Q: What does HSE06 give for monoclinic GaTaSeCl<sub>4</sub> (C2) (uniaxial [100] strain of -1%)?
A: The computed band gap is 2.47 eV.

Task: estimate the HSE06 result for orthorhombic In<sub>3</sub>As<sub>2</sub>Sb (Imm2).
Answer: computed band gap 0.16 eV

Task: estimate the GW (G0W0 from HSE06) result for NaAg3TiS4 (P-43m).
Answer: computed band gap 2.73 eV

Q: What does sX-LDA give for tetragonal PdRb<sub>2</sub>H<sub>2</sub> (I4/mmm) (in the unit cell of Cs<sub>2</sub>PdH<sub>2</sub>)?
A: The computed band gap is 1.60 eV.

Q: What does r²SCANh give for monoclinic GaAg<sub>3</sub>P<sub>2</sub>O<sub>8</sub> (C2/m)?
A: The computed band gap is 2.88 eV.

Task: estimate the HISS result for rhombohedral CuPd (R-3m).
Answer: computed band gap 0.00 eV
Experiment gives CuPd (Pm-3m) a band gap of 0 eV (metallic, no gap).

Q: What does PBEsol give for tetragonal ScZn<sub>2</sub>LiO<sub>4</sub> (I-42m)?
A: The computed band gap is 2.58 eV.

Task: estimate the AM05 result for trigonal Ba<sub>3</sub>OS<sub>2</sub> (P-3m1).
Answer: computed band gap 2.02 eV